Calculations on PtS (platinous sulfide) (P4₂/mmc) with PBEsol yield a volume per atom of 18 Å3/atom. In the lab, PtS (P42/mmc) shows a volume of 18.36 Å³/atom (diffraction).